At the PET-OMAD-S (machine-learned potential) level, PtPdAgIn [Pmmm] shows a formation energy per atom of -0.35 eV atom⁻¹.
According to r2SCAN, AgInTe2 [Amm2] has a density of 5.788 g/cm³, an average nearest-neighbor distance of 2.777 Å, a cell length a of 9.219 Å, a b-axis lattice constant of 9.177 Å, a cell length c of 12.96 Å and a mean distance between the indium site and the 4 closest atoms of 2.860 Å. Measurements on AgInTe2 (chalcopyrite, I-42d) find a density of 6.12 g/cm³ (X-ray).
According to PET-OMat-S (machine-learned potential), Y2AgZn4Ga3 [P-4m2] has a wavenumber of the lowest-lying optical phonon at the Brillouin zone centre (negative if imaginary) of 56.62 1/cm.
At the SevenNet-l3i5 (machine-learned potential) level, Ag2CuAl3 [P4/mmm] (remark: doubtful: it relaxed to a cell whose proportions differ from the given one's by over 8%) shows a stiffness matrix element C11 of 117.3 GPa, a stiffness matrix element C12 of 96.59 GPa, a stiffness matrix element C13 of 86.33 GPa, a stiffness matrix element C33 of 106.6 GPa and a stiffness matrix element C44 of 0.11 GPa.
According to r2SCAN, TlSrF3 [Pm-3m] has a calculated lowest direct band-gap energy E_dir of 4.887 eV.
At the HSE06 level, ordered Ba0.5Ca0.5SrZnBi2 [Cm] (biaxially strained by +3% in the (001) plane) shows a calculated bandgap energy of 0.25 eV.
According to AM05, ordered Cs0.5Rb0.5H [P4/mmm] has a calculated lowest direct band-gap energy E_dir of 2.841 eV.
At the r2SCAN level, thortveitite-type scandium disilicate (at 5 GPa) shows a harmonic average of the effective mass of holes over crystal directions of 2.830 m₀.
According to mBEEF, Mn4HgO5 [I4/m] (no spin) has a N(E) within ~0.4 eV of E_F of 1.182 states/eV per atom and an energy referenced to the solution from a ferromagnetic initial guess of 2414 meV per Mn atom.
At the r2SCAN level, Ag3Rh3Cu6Al4 [Cm] shows an average volume per atom of 13.6 Å3/atom.
According to rVV10, C12H8O4S4 [C222_1] has an average volume per atom of 10.8 Å3/atom. Experiment gives it a volume of 11.22 Å³/atom (293 K, diffraction).
According to BEEF-vdW, CaCoS2O8 [C2/m] (under uniaxial strain of +1% in the [100] direction, other dimensions fixed) has a max. atomic spin moment m_s of 2.666 μB.